At the r2SCAN meta-GGA level, Co3Zn in Fm-3m, no. 225 shows a formation energy of 0.03 eV/atom.

At the r2SCAN+rVV10 level, Bi2IrSe5 in C2/m, no. 12 shows a formation energy of -0.28 eV/atom.

At the GGA-PBEsol level, LaFeSiH in P4/nmm shows a magnetic moment of 0.00 μB/atom.

At the r2SCAN+rVV10 level, PtIn2Te5 in R3m, no. 160 shows a formation energy of -0.36 eV/atom.

According to r2SCAN meta-GGA, ordered Sn0.5Ge0.5 in P21/m, no. 11 has a shear modulus of 35 GPa and a Young's modulus of 85 GPa.

According to r2SCAN meta-GGA, T′-Nd2CuO4 in I4/mmm (remark: 4f moments left out) has a largest atomic moment of 0.48 μB, a magnetisation of 0.00 T and a lead of parallel spins over the best other order of -44 meV per magnetic atom. When it is measured, the ordered moment is 1.3 μB (for Nd, 0.4 K, neutron diffraction).

At the r2SCAN meta-GGA level, SrGe2 in P-3m1, no. 164 shows a density of 5.08 g/cm³, an energy above competing phases of -46 meV/atom, a cohesive energy of 3.76 eV/atom and a states at Fermi level of 0.09 per eV per atom.

At the r2SCANh level, ordered K0.75Li0.25Ge in Pnma, no. 62 shows a band gap by r2SCANh of 1.96 eV.

According to r2SCAN+rVV10, In2UO6 in Pbcn, no. 60 has a shear modulus of 51.5 GPa and a Young's modulus of 139 GPa.

According to r2SCAN+U, CuPdO2 in P42/mmc, no. 131 has a density of 7.19 g/cm³.

According to rev-vdW-DF2, BiTaCl8 in Pnma, no. 62 has a volume of 29.8 Å³/atom.

At the r2SCAN meta-GGA level, Ni2Pd3 in R-3m shows a bulk modulus of 181 GPa.